1. orthorhombic HfTaTi6Si8 (space group Pmm2): SevenNet-l3i5 (machine-learned potential) formation energy -0.49 eV per atom
2. monoclinic GaB2N3 (space group C2/m): SevenNet-l3i5 (machine-learned potential) (remark: doubtful: it includes the strain energy of another functional's geometry) formation energy -0.71 eV per atom
3. K4ClBr3 (space group Cmmm): GGA-PBE formation energy -1.81 eV per atom
4. tetragonal CdZrO2Se (space group P4/mmm): GGA-PBE (remark: doubtful: it includes the strain energy of another functional's geometry) formation energy -1.79 eV per atom
5. orthorhombic Re3Fe3Ni2 (space group Amm2): GGA-PBE (remark: doubtful: it includes the strain energy of another functional's geometry) formation energy 0.08 eV per atom
6. tetragonal RbCuVN2 (space group P-4m2): PET-OMat-S (machine-learned potential) formation energy -0.25 eV per atom
7. tetragonal Cs2SrZnBr6 (space group I4/m): PBE+D3(BJ) (remark: doubtful: it includes the strain energy of another functional's geometry) formation energy -1.83 eV per atom
8. orthorhombic Ca2AlSb (space group Amm2): GGA-PBEsol formation energy -0.61 eV per atom
9. monoclinic Ga4Te2SeS (space group Cm): SCAN (remark: doubtful: it includes the strain energy of another functional's geometry) formation energy -0.50 eV per atom
10. L12 AgAu3: GGA-PBEsol formation energy -0.05 eV per atom
11. PbNiHfO4 (space group I4mm): GGA-PBE (remark: doubtful: it includes the strain energy of another functional's geometry) formation energy -1.78 eV per atom
12. tetragonal MgTiSe3 (space group P4mm): vdW-DF-C09 formation energy -0.83 eV per atom
13. Nb3CN2 (space group Pmmn): MACE-MPA-0 (machine-learned potential) formation energy -0.81 eV per atom
14. orthorhombic GaB3N2As2 (space group Pmm2): MACE-MPA-0 (machine-learned potential) (remark: doubtful: it includes the strain energy of another functional's geometry) formation energy 0.17 eV per atom
15. tetragonal InAlSb2 (space group P-4m2): LDA formation energy -0.12 eV per atom
16. rhombohedral perovskite BiAlO3: rSCAN (remark: doubtful: it includes the strain energy of another functional's geometry) formation energy -2.26 eV per atom
17. orthorhombic GaAlPN (space group Pmm2): PET-OMat-S (machine-learned potential) formation energy -0.51 eV per atom
18. monoclinic FeMoPPb (space group Pm): r²SCAN (remark: doubtful: it includes the strain energy of another functional's geometry) formation energy 0.11 eV per atom
19. tetragonal Pb3CdTe4 (space group I4/mmm): GGA-PBEsol formation energy -0.33 eV per atom
20. Ni3Si (space group Pm-3m): PET-OMat-S (machine-learned potential) formation energy -0.45 eV per atom; vs observed: formation enthalpy -35.5 kcal/mol (β', cubic)
21. AuIn (space group R-3m): PET-OMAD-S (machine-learned potential) (remark: doubtful: it relaxed to a cell whose proportions differ from the given one's by over 8%) formation energy -0.13 eV per atom; vs observed: AuIn (phase not stated): formation enthalpy -10.8 kcal/mol (298.15 K)
22. tetragonal Ca5OS4 (space group I4/mmm): SevenNet-l3i5 (machine-learned potential) formation energy -2.22 eV per atom
23. rhombohedral gallium(II) sulfide (space group R-3m): LDA formation energy -0.75 eV per atom; vs observed: GaS (P63/mmc): formation enthalpy -210 kJ/mol (298 K, thermochemical tables)
24. triclinic Sb4O5S5 (space group P-1): GGA-PBEsol formation energy -0.43 eV per atom
25. Sr2LaTaN4 (space group C2/m): MACE-MPA-0 (machine-learned potential) formation energy -1.07 eV per atom
26. Mn3Pt (space group P-4m2): GGA-PBEsol formation energy -0.15 eV per atom
27. trigonal YLuO3 (space group P-3m1): SevenNet-0 (machine-learned potential) formation energy -3.57 eV per atom
28. ZrTiH2 (space group Pmmm): GGA-PBE formation energy -0.37 eV per atom
29. cubic MgAg6Cl8 (space group Fm-3m): revTPSS (remark: doubtful: it includes the strain energy of another functional's geometry) formation energy -0.64 eV per atom
30. monoclinic In3PAs2 (space group C2), ordered C2 structure with 56% unlike-atom pairs: PET-OMAD-S+D3(BJ) (machine-learned potential) formation energy -0.13 eV per atom
31. tetragonal Ga3PSb2 (space group I4/mmm): GGA-PBE formation energy 0.08 eV per atom
32. MgCr4Se8 (space group R3m): LDA (remark: doubtful: it includes the strain energy of another functional's geometry) formation energy -0.43 eV per atom